DFT results

Formula; Space group; Case; Method; Result; lab value
Al2O3 (alumina); R-3; +2% uniaxial strain along [0001]; GW (G0W0@PBE); calculated Eg^dir 8.483 eV; unstrained Al2O3 (R-3c): band gap 8.8 eV
Nb3Mo3RhAl; Pmm2; -; PW91; D(E) averaged from about 0.2 eV below to about 0.2 eV above EF 1.182 states/eV per atom; -
ordered Cd0.5Zn0.5Te; R3m; -; DFT (PBEsol); volume 31.0 A^3/atom; -
Th2N2S; I4/mmm; -; SevenNet-0+D3(BJ) (machine-learned potential); frequency of the lowest Γ-point optical mode (negative values denote imaginary frequencies) 69.49 cm-1; -
ZrTiSi2; Pmm2; -; revPBE; "D(E) averaged from about 0.2 eV below to about 0.2 eV above EF 0.524 states/eV per atom; mean carrier speed at the Fermi energy 4.267 10⁵ m/s"; -
ordered In0.625Al0.375N; C2/m; C2/m order with 58% unlike pairs; PET-OMat-S (machine-learned potential); formation energy per atom -0.17 eV per atom; -
AlInO3; Imma; -; vdW-DF; "hole eff. mass (directional harmonic avg.) 1.800 m₀; GH 98.67 GPa; VRH-averaged elastic modulus E 247.3 GPa"; -
ScAlO3 (scandium aluminate); R3c; -; PW91; hole eff. mass (directional harmonic avg.) 1.128 m₀; -